DFT results

ZnSnN2 (zinc tin nitride) [R3m, rhombohedral], (11-20) face, 6.8 Å thin film by DFT-LDA → surface energy 1.62 J/m2
B3 magnesium selenide, gold replacing magnesium (Au_Mg), 1/27 substitution by DFT (PBE) (remark: doubtful: it includes the strain energy of another functional's geometry) → substitution energy 4.00 eV
InSbTe3 [Cc, monoclinic], (010) face, 12.2 Å thin film by DFT (PBE) → mean distance to the nearest neighbour 2.813 Å, distance between the film's outermost nuclei 10.43 Å, shortest distance between two atoms 2.694 Å
ordered Mg0.5Zn0.5O [R3m, rhombohedral], neutral oxygen self-interstitial (O_i), 28-atom supercell, referenced to the pure elements by r2SCAN meta-GGA → formation energy 1.54 eV
Al5V2 [P4/mbm, tetragonal] by PET-OMat-S (machine-learned potential) → volume 15.8 Å³/atom
ordered Sc0.6In0.4N [C2/m, monoclinic], neutral oxygen at an interstitial site (O_i), 30-atom supercell, referenced to the pure elements by MACE-MPA-0+D3(BJ) (machine-learned potential) → formation energy 1.01 eV
MgNb2O9Pb2Sr [P-3m1, trigonal] by PW91 (remark: doubtful) → hole mass (harmonic mean over directions) 1.651 m_e
Al3PAsSb [P3m1], neutral Al-on-Sb antisite, 24-atom cell, from the pure elements by r2SCAN meta-GGA (remark: doubtful) → formation energy 2.02 eV
Bi2Sb4Se6Te3, 2D form by DFT (PBE) → electron affinity 4.81 eV
PtCoO2 [R-3m], (11-20) surface, 8.4 Å film by DFT (PBEsol) → net magnetic moment 0.15 μB/atom
La4Pb3 [I-43d] by DFT (PBEsol) → volume 33.2 Å³/atom; vs expt.: volume = 33.81 Å³/atom (diffraction)
STeW [R3m, rhombohedral], 2D form, 2 layers thick by PBE+D3(BJ) → mean distance to the nearest neighbour 2.525 Å, height between the outermost atoms 9.840 Å, mean spacing of the layers 6.433 Å
Zr3PtS4Te4 [Pm], neutral Pt-on-Zr antisite (site 1 of 3), 24-atom cell by rev-vdW-DF2 → density of states within about 0.4 eV of the Fermi level 0.227 states/eV per atom
SrCdGeTe4 [P-42m], (100) surface, 4.2 Å film by PBEsol+D3 → calculated smallest direct gap 1.451 eV
In2NAs [R3m] by DFT (PBEsol) → volume 21.2 Å³/atom
O4TiV [Cm, monoclinic] by r2SCAN meta-GGA → formation energy -3.00 eV/atom